delta′-niobium nitride (No. 194) by LDA → mean atomic volume 10.5 A^3/atom [measured: volume = 10.55 Å³/atom (diffraction)]
B1 magnesium sulfide by LDA (remark: without LO-TO splitting) → highest phonon wavenumber at q = 0 (without LO–TO splitting) 252 cm-1 [measured: highest zone-centre phonon = 240 cm⁻¹ (infrared spectroscopy)]
hcp Ag (P63/mmc), +3% uniaxial strain along [1-100], other dimensions held by EAM (force field) (remark: without LO-TO splitting) → highest phonon wavenumber at q = 0 (without LO–TO splitting) 162 cm-1
ZrSiC2 (No. 160) by r²SCAN → E_form 0.29 eV atom⁻¹
ReP2 (No. 194) by vdW-DF-C09 → density of states within about 0.2 eV of the Fermi energy 0.444 states/eV per atom
LiHgAs (No. 216) by PET-OMat-S (machine-learned potential) → mean atomic volume 21.8 A^3/atom
zinc blende aluminum antimonide, [001]–[110] shear strain: +1.8% by GGA-PBEsol (remark: doubtful) → electron effective mass m* 0.31 m0 [measured: unstrained AlSb (F-43m): electron mass = 0.29 m_e (conductivity, X minima)]
MgHgS2 (P-4m2), -2% biaxial strain in the (001) plane by GGA-PBEsol → elastic stiffness constant C13 54.87 GPa, elastic stiffness constant C33 75.10 GPa, elastic stiffness constant C44 23.34 GPa, strain energy E_s 2.870 meV per atom, mean biaxial stress (tension positive) -0.981 GPa, Poisson's ratio (Hill) 0.383